DFT results

Rb5Cu4O9 (Immm) by r²SCAN => largest atomic moment 0.92 μB, magnetisation 0.00 T, lead of parallel spins over the best other order -1 meV per magnetic atom
Fe5O8 (C2/m) by r²SCAN => largest atomic moment 3.73 μB, magnetisation 0.33 T, lead of parallel spins over the best other order -399 meV per magnetic atom
Li2Ni3RuO8 (Pm) by r2SCAN+U => largest atomic moment 1.40 μB, magnetisation 0.00 T, size of the spin polarisation at Fermi level 0.0 %, lead of parallel spins over the best other order -24 meV per magnetic atom
Cs2CoFeO6 (Pm) by r2SCAN+U => largest atomic moment 2.63 μB, magnetisation 0.00 T, lead of parallel spins over the best other order -1 meV per magnetic atom
Mn3Ir4 (Cmmm) by r²SCAN => largest atomic moment 3.48 μB, magnetisation 0.00 T, size of the spin polarisation at Fermi level 0.0 %, lead of parallel spins over the best other order -306 meV per magnetic atom
CrThI4Br2 (Immm) by r2SCAN+U => largest atomic moment 3.76 μB, magnetisation 0.00 T, lead of parallel spins over the best other order -1 meV per magnetic atom
rock-salt CeN by r²SCAN (remark: the magnetic order is undecided) => largest atomic moment 0.60 μB, magnetisation 0.25 T, size of the spin polarisation at Fermi level 66 %, lead of parallel spins over the best other order 2.7 meV per magnetic atom
Nb3Mn2Ge3O (P63/mcm) by r²SCAN => largest atomic moment 3.26 μB, magnetisation 0.00 T, size of the spin polarisation at Fermi level 0.0 %, lead of parallel spins over the best other order -6.2 meV per magnetic atom
Ca2CrOsO6 (P21/m) by r²SCAN => largest atomic moment 2.23 μB, magnetisation 0.00 T, lead of parallel spins over the best other order -174 meV per magnetic atom
LiCoF4 (P21/c) by r2SCAN+U => largest atomic moment 3.09 μB, magnetisation 0.00 T, lead of parallel spins over the best other order -28 meV per magnetic atom; vs expt.: ordered moment = 3.62 μB (for Co, 2 K, neutron powder diffraction)
double perovskite LiBa2OsO6 by GGA-PBE => largest atomic moment 0.22 μB, magnetisation 0.00 T, size of the spin polarisation at Fermi level 0.0 %, lead of parallel spins over the best other order -2 meV per magnetic atom
Zr7Zn2Te2 (C2/m) by r²SCAN => largest atomic moment 0.19 μB, magnetisation 0.00 T, size of the spin polarisation at Fermi level 0.0 %, lead of parallel spins over the best other order -1 meV per magnetic atom
CsCoVF6 (Imma) by r2SCAN+U => largest atomic moment 2.63 μB, magnetisation 0.08 T, lead of parallel spins over the best other order -8 meV per magnetic atom
Ba2CeMoO6 (Fm-3m) by r²SCAN => largest atomic moment 0.87 μB, magnetisation 0.15 T, lead of parallel spins over the best other order 83 meV per magnetic atom
Cr2O3F (Pmn21) by r2SCAN+U (remark: the magnetic order is undecided) => largest atomic moment 2.26 μB, magnetisation 0.97 T, size of the spin polarisation at Fermi level 100 %, lead of parallel spins over the best other order 1 meV per magnetic atom
LiMnCoSi (F-43m) by GGA-PBE => largest atomic moment 2.81 μB, magnetisation 0.78 T, size of the spin polarisation at Fermi level 100 %, lead of parallel spins over the best other order 149 meV per magnetic atom
Ba2Mn3O8 (C2/m) by r²SCAN => largest atomic moment 2.51 μB, magnetisation 0.00 T, lead of parallel spins over the best other order -25 meV per magnetic atom
TiNbO4 (I41md) by r2SCAN+U => largest atomic moment 0.65 μB, magnetisation 0.00 T, lead of parallel spins over the best other order -5 meV per magnetic atom
Ba12Mg3Ir2 (Immm) by r²SCAN => largest atomic moment 0.08 μB, magnetisation 0.05 T, size of the spin polarisation at Fermi level 20 %, lead of parallel spins over the best other order 10 meV per magnetic atom
FeCrO4 (I41md) by r2SCAN+U => largest atomic moment 3.63 μB, magnetisation 1.21 T, size of the spin polarisation at Fermi level 100 %, lead of parallel spins over the best other order 35.8 meV per magnetic atom
Na2Ag5F8 (C2/m) by r²SCAN => largest atomic moment 0.44 μB, magnetisation 0.00 T, lead of parallel spins over the best other order -12.1 meV per magnetic atom
Li3CrCl6 (C2/m) by r2SCAN+U (remark: the magnetic order is undecided) => largest atomic moment 2.75 μB, magnetisation 0.17 T, lead of parallel spins over the best other order 0.0 meV per magnetic atom
Ba3InO (Pm-3m) by r2SCAN+rVV10 => largest atomic moment 0.29 μB, magnetisation 0.05 T, size of the spin polarisation at Fermi level 38 %, lead of parallel spins over the best other order 16 meV per magnetic atom
PbCoF6 (C2/m) by r2SCAN+U => largest atomic moment 2.63 μB, magnetisation 0.00 T, lead of parallel spins over the best other order -7.8 meV per magnetic atom